Computed values

- RbCl$_2$ in #139: DFT-HSE06 theoretical band gap 3.49 eV
- K$_4$ZnAs$_2$ in #166: DFT-HSE06 theoretical band gap 1.32 eV
- ZrRh in #62: DFT-r2SCAN theoretical band gap 0.00 eV [experiment: ZrRh (phase not stated): band gap 0 eV (a metal, no gap)]
- GdV(BO$_3$)$_2$ in #148: DFT-r2SCAN theoretical band gap 1.05 eV
- Li$_5$OsO$_6$ in #12: DFT-r2SCAN theoretical band gap 0.19 eV
- Cs$_3$Ag$_3$Bi$_2$ in #166: HSE06 with spin-orbit coupling theoretical band gap 1.35 eV
- SeBrF in #4: r2SCAN+D4 theoretical band gap 0.68 eV
- TlCrS2 in R3m: DFT-HSE06 theoretical band gap 0.40 eV
- MgMnPd$_2$Te$_2$ in #115: DFT-r2SCAN theoretical band gap 0.00 eV
- NbMo$_2$B$_6$ in #191: DFT-r2SCAN theoretical band gap 0.00 eV
- cubic SrHfO$_3$: PBE0 theoretical band gap 6.11 eV [experiment: band gap 6.1 eV (cubic perovskite)]
- La$_2$NiZn$_5$ in #11: DFT-PBE theoretical band gap 0.00 eV
- KLi2Bi in Pmmn: DFT-HSE06 theoretical band gap 0.77 eV
- Mn$_6$Co$_7$ in #166: DFT-PBE theoretical band gap 0.00 eV
- enargite-type Cu$_3$PSe$_4$: DFT-HSE06 theoretical band gap 1.07 eV [experiment: band gap 1.35 eV (optical band gap)]
- YTa$_2$B$_2$ in #65: DFT-r2SCAN theoretical band gap 0.00 eV
- GdB2C in I41/amd: DFT-r2SCAN theoretical band gap 0.00 eV
- Li6PdBr6Cl2 in Fm-3m: DFT-r2SCAN theoretical band gap 0.79 eV
- Ge$_2$SbTe$_2$ in #166: DFT-HSE06 theoretical band gap 0.00 eV
- Ba$_2$ZnF$_6$ in #139: r2SCAN0 theoretical band gap 8.70 eV
- LiSrSb in #187, treated as non-magnetic: r2SCAN+rVV10 theoretical band gap 0.64 eV
- SrN$_2$ in #139: r2SCAN+rVV10 theoretical band gap 0.00 eV
- RbBaBi2O6 in Fm-3m: DFT-r2SCAN theoretical band gap 0.00 eV
- ScHf$_2$TiN$_5$ in #8: DFT-HSE06 theoretical band gap 1.88 eV